Calculated properties

Calculations on CaSn2Se3 (P-3m1) with DFT-LDA yield a theoretical E_g of 0.25 eV.

Calculations on In2Al5As6P (R3m) with HISS yield a theoretical E_g of 1.92 eV.

Calculations on InTe-II (uniaxial strain ε = -1% along [111]) with HISS yield a theoretical E_g of 0.00 eV. As measured, unstrained InTe (I4/mcm) has a band gap of 0.22 eV (polycrystal, optical absorption).

With DFT-LDA, we obtain for Sc2SnS4 (R-3m) a theoretical E_g of 0.00 eV.

With HSE06 hybrid DFT, we obtain for Ta3FeRh2 (P4/mmm) a theoretical E_g of 0.00 eV.

Calculations on GeCu2O4 (Fddd) with HSE06 hybrid DFT yield a theoretical E_g of 3.19 eV.

With mBEEF, we obtain for BaZnO2 (P3121) a theoretical E_g of 3.06 eV.

With HSE06 hybrid DFT, we obtain for ilmenite-type MnNiO3 (R-3) a theoretical E_g of 3.40 eV. When MnNiO3 (rhombohedral, R-3) is measured, the band gap is 2.2 eV (nanostructure, UV-visible absorption).